DFT results

cubic MgTiPd2 (space group Fm-3m) was studied in LDA, where its calculated band gap equals 0.00 eV. monoclinic Rb2K3NaF6 (space group C2) was studied in r2SCAN, where its mean electronic relative permittivity equals 1.935 and its long-wavelength refractive index (mean over directions) equals 1.391. cubic Mo6RhAg (space group Pm-3) was studied in HSE06, where its density of states within about 0.2 eV of the Fermi level equals 0.759 states/eV per atom. tetragonal SrGe2Bi (space group P4/mmm) was studied in HSE06, where its bulk modulus equals 48 GPa. trigonal TiMo2CN2 (space group P3m1) was studied in r2SCAN+rVV10, where its net moment equals 0.09 μB/atom. Within PET-MAD-S 1.6 (machine-learned potential), Sr2OPo (space group P4/nmm) is found to have a bulk modulus of 48 GPa. layered hexagonal MgMoN2 (+0.8% biaxial strain in the (11-20) plane) was studied in r2SCAN, where its volume equals 9.8 Å³/atom. When unstrained MgMoN2 (P63/mmc) is measured, the volume is 9.68 Å³/atom (298 K, diffraction). Within PET-OMAD-S (machine-learned potential), anti-K2NiF4-type Ca4As2O is found to have a bulk modulus of 59 GPa.